Er2SnS5 (space group Imm2, orthorhombic) by r²SCAN (remark: 4f levels left out) → calculated band gap 1.86 eV
(11-20) CaCrTi(PO4)3 surface (space group R3c, rhombohedral) by r2SCAN+U → surface energy 1.16 J/m2
KGaBiSb2As (space group Pnma, orthorhombic) by r2SCAN+rVV10 → formation energy -0.34 eV/atom
CaAl2O4 (space group P2_1, monoclinic) by r²SCAN → volume 12.8 Å³/atom [lab value: CaAl2O4 (P21/c): volume = 12.76 Å³/atom (diffraction)]
Na4NbO4 (space group P2/c, monoclinic) by r2SCAN, for the best-conducting or the mean polarisation → energy of the lowest plasmon for the best-conducting or the mean polarisation 1.81 eV
ZnAl2SnN4 (space group I-4, tetragonal) by DD-r2SCANH with spin-orbit coupling → excess of the least direct gap over the band gap by DD-r2SCANH 0.00 eV
LuYO3 (space group P63cm) by r²SCAN → bulk modulus 148 GPa
(0001) CsScP2Se6 surface (space group P312, trigonal) by r²SCAN → ionization potential 3.93 eV